Computed values

compound  space group  case  theory  remark  result  measured
α-germanium telluride  -  under 1 GPa pressure  B3PW91  -  calculated energy band gap 1.16 eV  GeTe (R3m) at ambient pressure: optical gap 0.8 eV (crystalline, approximate absorption edge, probably Burstein-shifted above the true gap)
B2 ScCu  No. 221  -  LDA+SOC  -  DOS near EF (about ±0.4 eV) 0.874 states/eV per atom  -
BaLi5  No. 191  -  DFT-LDA  -  volume 26.6 Å3/atom  -
ScYN2  No. 160  -  r²SCAN+rVV10  doubtful  orientationally averaged effective hole mass (harmonic average) 1.589 mₑ  -
4H-zinc sulphide  -  -  GLLB-SC  -  CBM effective mass 0.21 mₑ  ZnS (phase not stated): electron mass 0.28 m_e (300 K)
AuCu3-type ScPd3  -  -  GGA-PBEsol  -  DOS near EF (about ±0.2 eV) 0.665 states/eV per atom; average Fermi velocity 3.681 10⁵ m/s; modulus of rigidity (Hill average) 71.22 GPa; modulus of elasticity (Hill average) 187.3 GPa; elastic stiffness constant C11 228.8 GPa; elastic stiffness constant C12 138.6 GPa  -
Li2AuSn  F-43m  -  PET-OMAD-S (machine-learned potential)  -  volume 16.6 Å3/atom  volume 16.68 Å³/atom (diffraction)
MgZnTe2  P-4m2  +1% biaxial strain in the (001) plane, other dimensions held  PET-OMAD-S (machine-learned potential)  -  E_strained − E_unstrained 1.616 meV/atom; average in-plane stress (σxx + σyy)/2 (tensile > 0) 0.825 GPa  -
RhCuAl  No. 216  lattice parameters set to AgCuAl values  GGA-PBEsol  -  mean nearest-neighbor separation 2.525 angstrom; average Rh-site bond length (4 nearest neighbors) 2.525 angstrom  -
ordered Ga0.5Al0.5N  No. 156  -  GGA-PBEsol  -  θD from the mean sound velocity 726.3 K  -
zinc blende gallium phosphide  -  (001) in-plane biaxial strain of +0.5%  GGA-PBEsol  -  compression modulus 83 GPa  unstrained GaP (zincblende, F-43m): bulk modulus 87.4 GPa (EXAFS)
KI  Fm-3m  at 3 GPa  GGA-PBE  -  modulus of rigidity (Hill average) 7.93 GPa; modulus of elasticity (Hill average) 21.45 GPa; elastic stiffness constant C11 58.39 GPa; elastic stiffness constant C12 6.93 GPa; elastic stiffness constant C44 2.58 GPa  KI (Fm-3m) at ambient pressure: C44 3.64 GPa (ultrasonic pulse technique); KI (NaCl structure, Fm-3m) at ambient pressure: Young's modulus 15.34 GPa (polycrystal, 298 K, Voigt-Reuss-Hill average of single-crystal constants, from single-crystal elastic constants); KI (NaCl type, Fm-3m) at ambient pressure: C11 27 GPa (single crystal); KI (cubic, Fm-3m) at ambient pressure: shear modulus 6.2 GPa, C12 4.3 GPa (single crystal, 298 K)
Nb2TaCN2  P3m1  -  GGA-PBE  -  DOS near EF (about ±0.2 eV) 0.416 states/eV per atom  -
ScCuS2  P3m1  +1.6% uniaxial strain along [0001], other dimensions held  rev-vdW-DF2  -  calculated energy band gap 0.87 eV  unstrained ScCuS2 (P3m1): band gap 1.8 eV (optical absorption)
ordered HgS0.5Te0.5  No. 160  -  GGA-PBE  -  DOS near EF (about ±0.2 eV) 0.079 states/eV per atom  -
ordered Ga0.5Al0.5Sb  No. 166  -  GGA-PBE  -  DOS near EF (about ±0.2 eV) 0.537 states/eV per atom; average Fermi velocity 8.983 10⁵ m/s  -